DFT-PBEsol gives Co (cobalt metal) (Fm-3m) an average volume per atom of 10 Å³ per atom. Measurements on it find a volume of 11.13 Å³/atom (diffraction).
HSE06@PBE gives the (11-20) InGa2P3 surface (P3m1) (3.9-Å-thick slab) a theoretical minimum vertical band gap of 2.721 eV.
DFT-PBE predicts that the (11-20) ZrMoN2 surface (P-6m2) (6.0-Å-thick slab) has an avg. NN distance r_NN of 2.070 Å, a height difference between the highest and lowest nuclei in the film of 4.646 Å and a separation of the closest pair of atoms of 1.990 Å.
DFT-HSE06 gives the neutral point defect V_O (3-fold site) in Hf3TiO8 (P-43m) (supercell size: 24 atoms) a theoretical largest spacing between adjacent energy levels near the Fermi level of 3.356 eV and a theoretical energy gap between occupied and unoccupied states of 1.096 eV.
DFT-PBEsol gives Mo4GaSe4S4 (Cm) a lattice parameter along the a axis of 11.94 Å, a lattice parameter b of 7.017 Å and a length of lattice vector c of 6.928 Å.
DFT-PBE predicts that the (11-20) surface of Ga3NAs2 (P3m1) (3.7 Å film) has a theoretical minimum vertical band gap of 2.279 eV.
DFT-PBEsol gives 9R-zinc(II) sulfide a formation energy per atom of -0.8 eV atom⁻¹. In the lab, ZnS (β, F-43m) shows a formation enthalpy of -203 kJ/mol.
DFT-PBEsol predicts that vanadium substituting for tantalum in TaNbN (P3m1) (substitution level 1/9) has a density of states within about 0.4 eV of the Fermi energy of 0.439 states/eV per atom.